Simulation summary

r²SCAN+rVV10 gives Zn4SrO5 (space group P3m1) an energy of formation of -1.78 eV per atom.
r²SCAN+rVV10 predicts that In2Mg2S5 (space group P-3m1) has a net moment of 0.00 μB per atom.
r2SCAN predicts that a (10-11) slab of WScSi (space group P-62m) has a surface energy of 2.06 J/m².
r2SCAN predicts that a (0 0 1) slab of Eu2Si (space group Pnma) has an adsorption energy of whole NH3 in r2SCAN of -0.69 eV.
r²SCANh predicts that Ag4TiIr3(SO4)8 (space group P-1) (remark: the magnetic order is undecided) has a largest atomic moment of 0.73 μB and a magnetisation of 0.02 T.
HSE06 gives La4Ga2O9 (space group P21/c) a net moment of 0.00 μB per atom.
r2SCAN gives double perovskite CdSr2TeO6 a density of 6.16 g/cm³, an energy above competing phases of -31 meV/atom and a cohesive energy of 4.57 eV/atom.
HSE06 predicts that SrO2 (space group Immm) has a calculated least direct gap of 4.33 eV.
r2SCAN gives B1 GaN a net moment of 0.00 μB per atom.
r2SCAN gives Y3Gd5O12 (space group C2/c) an energy of formation of -3.78 eV per atom.
r2SCAN predicts that RbCO2F (space group P21/m) has a bulk modulus of 13 GPa.
r2SCAN predicts that a (1 0 2) slab of Bi2LaLi (space group P4/nmm) has a work function of 3.59 eV.
r2SCAN gives a (0 1 0) slab of Cu2GeTeS2 (space group Imm2) an adsorption energy of whole H2 in r2SCAN of -0.09 eV.
r2SCAN predicts that a (1 1 2) slab of Mg6PrSi2 (space group P4/mmm) (remark: on (112), N next to Mg and Pr, H to Pr and Si) has a barrier to splitting adsorbed NH3 in r2SCAN of 1.12 eV, a barrier to splitting gaseous NH3 in r2SCAN of 0.21 eV and a transition-state energy for splitting NH3 in r2SCAN of 0.206 eV.
As measured, Ta4Ba5O15 (P-3m1) has a band gap of 3.98 eV (powder, UV-vis diffuse reflectance). HSE06 predicts that hexagonal perovskite Ta4Ba5O15 has a calculated band gap of 4.52 eV.
HSE06 gives IrCu8Ag16P7Se32 (space group P1) a calculated band gap of 1.15 eV.
r2SCAN predicts that the (10-11) surface of Sr3Pt2 (space group R-3) has an adsorption energy of CO by r2SCAN of -1.232 eV.
r2SCAN predicts that Ni7Fe2Ho3 (space group R-3m) has a mean energy of a set of vacancies of 1.60 eV.
GW (G0W0 from r²SCAN) predicts that Bi2Ba4O (space group I4mm) (start: r²SCAN) has a calculated band gap of 1.40 eV.
r2SCAN gives Zn2Ge2AsP3 (space group C2) a density of 4.49 g/cm³, an energy above competing phases of 3 meV/atom and a cohesive energy of 3.23 eV/atom.
r2SCAN gives a (3 1 0) slab of A15 AuTa3 a surface energy of 2.61 J/m².
r2SCAN gives CoBe3 (space group Fm-3m) a bulk modulus of 155 GPa.
r²SCAN+U predicts that CoBaTeO6 (space group P312) has a bulk modulus of 104 GPa.
Experiment gives Cd4SiSe6 (Cc) a band gap of 1.95 eV (monoclinic). QSGW predicts that Cd4SiSe6 (space group Cc) has a least direct gap by QSGW of 2.53 eV.
r²SCAN+rVV10 gives ZnBa2Ge2O7 (space group P-421m) a calculated band gap of 3.70 eV.
Experimentally, InLiSe2 (orthorhombic, Pna21) has a density of 4.47 g/cm³. r2SCAN gives chalcopyrite InLiSe2 a density of 4.41 g/cm³, an energy above competing phases of -72 meV/atom and a cohesive energy of 3.31 eV/atom.
r²SCAN+rVV10 predicts that MoAs2 (space group C2/m) (no spin) has an energy of formation of -0.30 eV per atom.
r²SCAN+rVV10 gives TiEr8Eu7Te16 (space group R-3m) a density of 7.77 g/cm³, an energy above competing phases of 48 meV/atom and a states at Fermi level of 0.42 per eV per atom.
r2SCAN predicts that HfSc16Ge15O56 (space group R-3m) has a density of 5.33 g/cm³, an energy above competing phases of 21 meV/atom and a cohesive energy of 6.09 eV/atom.
HSEsol predicts that 4H-SiC has a net moment of 0.00 μB per atom.
r2SCAN gives Zn2CaSr (space group Pmc21) a bulk modulus of 30 GPa.
r2SCAN predicts that Ti2La2O7 pyrochlore has a bulk modulus of 189 GPa.